First-principles data

At the r2SCAN level, Cs2MgMn2Te4 (P4_2/nnm) shows an E_form of -1.02 eV/atom.
At the r2SCAN+rVV10 level, NaSbO2 (C2/c) shows an E_form of -1.65 eV/atom.
According to r2SCAN+D4, SbNH3Cl7 (R3) has a crystallographic density Dx of 2.62 g/cm3 and an energy above the convex hull of competing phases of 78 meV per atom.
According to PBE, RbHgOBr (Pmma) has a magnetization M of 0.00 Bohr magnetons per atom.
At the r2SCAN level, LuMgIn (P-62m) shows a volume per atom of 24.1 Å^3/atom.
According to r2SCAN, LiLu2NbO6 (Pmn21) (no spin) has a calculated band gap of 3.84 eV.
According to PBE, bct5 Si (I4/mmm) has a volume per atom of 17.6 Å^3/atom. Measurements on Si (Fd-3m) find a volume of 20.02 Å³/atom (298 K, diffraction).
According to r2SCAN, MoNi3 (Pmmn) has a crystallographic density Dx of 9.79 g/cm3, an energy above the convex hull of competing phases of -15 meV per atom, an atomisation energy per atom of 4.95 eV/atom and an electronic density of states at the Fermi level N(EF) of 0.75 per eV per atom.
According to r2SCAN+rVV10, CdSnSeBr2 (Pnma) has an E_form of -0.71 eV/atom.
At the HSE06 level, KTeO3 (Ima2) shows a calculated band gap of 2.66 eV.
According to a fit to the RPA's screening (on r2SCAN's bands), Ge2SeS (P63mc) has a screening wave vector of 1.22 Å⁻¹.
According to r2SCAN, EuAlSiN3 (P2_1) has a magnetization M of 1.17 Bohr magnetons per atom.
According to r2SCAN, Eu2H2(BH4)Cl (Cm) has a highest magnetic moment on any atom of 6.72 Bohr magnetons, a saturation magnetization of 1.34 T and an energy advantage of parallel spin alignment over the best alternative arrangement of 1 meV per magnetic atom.
According to r2SCAN, CeReC2 (Pnma) has a bulk modulus K of 208 GPa.
According to PBE, Cr3Mn4C3 (P6_3mc) has a magnetization M of 0.00 Bohr magnetons per atom.
At the PBE level, Ti3TaNb4 (Im-3m) shows an E_form of 0.06 eV/atom.
According to r2SCAN+rVV10, Y2Te3 (C2/m) has a magnetization M of 0.00 Bohr magnetons per atom.
At the r2SCAN+rVV10 level, Al2O2ClF (Pmmn) shows a crystallographic density Dx of 3.22 g/cm3, an energy above the convex hull of competing phases of 71 meV per atom and an atomisation energy per atom of 5.65 eV/atom.
At the PBE level, Mn2O2(SO4) (P-42m) shows a calculated band gap of 1.30 eV.
At the r2SCANh level, Ag5Cu3S4 (P2/m) shows an E_form of -0.20 eV/atom.
At the r2SCAN level, NaTl2RhF6 (Fm-3m) shows an electronic dielectric permittivity εel (r2SCAN meta-GGA) of 3.11.
At the r2SCAN level, Y3Fe2S8 (R-3m) shows an E_form of -1.40 eV/atom.
At the G₀W₀@r2SCAN, before the exciton level, KTaCl6 (I-4) shows a calculated QP gap Eg (G₀W₀, no e–h interaction) of 5.30 eV.
According to DD-r2SCANH with spin-orbit coupling, trigonal HfMo2O8 (P-3m1) has a calculated band gap of 6.33 eV.